Simulation summary

rhombohedral PbCdSnTe4 in R3m
functional: DFT (PBEsol)
volume: 30.3 Å³ per atom

rhombohedral YbZnS2 in R-3m, at a pressure of 4 GPa
functional: DFT (PBE)
volume: 18.5 Å³ per atom

In2AsN in P-4m2
functional: vdW-DF
volume: 23.7 Å³ per atom

orthorhombic SrCl2 in Pnnm
functional: WC
volume: 32.7 Å³ per atom
lab value: SrCl2 (Fm-3m): volume = 28.23 Å³/atom (diffraction)

CaPb9Co2 in P6/mmm
functional: PET-OMat-S (machine-learned potential)
volume: 29.4 Å³ per atom

cubic InTe in Fm-3m, at a pressure of 2 GPa
functional: PET-OMat-S (machine-learned potential)
volume: 29.8 Å³ per atom
lab value: InTe (Fm-3m) at ambient pressure: volume = 29.22 Å³/atom (diffraction)

orthorhombic SiC in Imm2
functional: GFN1-xTB (tight binding)
volume: 11.5 Å³ per atom
lab value: SiC (R3m): volume = 10.34 Å³/atom (diffraction)

Ag2MnSi2O6 in Fdd2
functional: PBE+U
volume: 14.5 Å³ per atom

1T-HfSe2
functional: PBE+D3(BJ)
volume: 24.2 Å³ per atom

orthorhombic Sc2TiO5 in Cmc2_1
functional: rigid-ion Morse (force field)
volume: 12.7 Å³ per atom

Ti4Nb2CN in P-3m1
functional: DFT (r2SCAN)
volume: 14.1 Å³ per atom

tetragonal Sc2Ga2AlN5 in I-4m2
functional: DFT (PBEsol)
volume: 12.3 Å³ per atom